DFT results

Co₂Ag₂Cu₃ (No. 160) was studied in EAM (force field), where its elastic modulus C44 equals 32.19 GPa, its Poisson's ratio (Hill) equals 0.371, its isotropic aggregate VP equals 4.388 km s⁻¹, its isotropic aggregate VS equals 1.988 km s⁻¹ and its Debye temperature ΘD from the average sound velocity equals 280.4 K.
Pb₂ZrTiO₆ (No. 123) was studied in TASK, where its energy at which optical absorption first reaches 10 per micrometre equals 4.028 eV, its reflectance at 589 nm equals 17.86 %, its refractive index n (λ = 589 nm) equals 2.464, its absorption index k at 589 nm equals 0.000, its refractive index n (λ = 193 nm) equals 2.282 and its absorption index k at 193 nm equals 1.576. Experiment gives PbZr0.5Ti0.5O3 (alloy, P4mm) a refractive index of 2.54 (film, ellipsometry at 633 nm).
Within DFT-PBEsol, H₈N₂ClF (No. 216) is found to have an average volume per atom of 7.5 Å3/atom.
Within DFT-r2SCAN, Na₄SeO₅ (No. 79) (in the Na₄TeO₅ lattice) is found to have an average electron effective mass of 0.54 m₀.
Within r2SCANh, CF₄ (No. 36) (under an applied pressure of 1 GPa) is found to have a computed min. direct gap of 11.63 eV.
Within DFT-PBEsol, Ag4Zn2Si2SeSTe6 (P1) is found to have an average volume per atom of 27.1 Å3/atom.
Within revPBE0, Ac₂HfN₂O₂ (No. 139) is found to have a computed min. direct gap of 2.842 eV and a median energy of optical excitations of 8.721 eV.
Ca₂Li₂STeF₂ (No. 99) was studied in DFT-HSE06, where its energy at which optical absorption first reaches 10 per micrometre equals 4.423 eV, its reflectance at 589 nm equals 13.66 %, its refractive index n (λ = 589 nm) equals 2.172, its absorption index k at 589 nm equals 0.000, its refractive index n (λ = 193 nm) equals 2.026 and its absorption index k at 193 nm equals 1.638.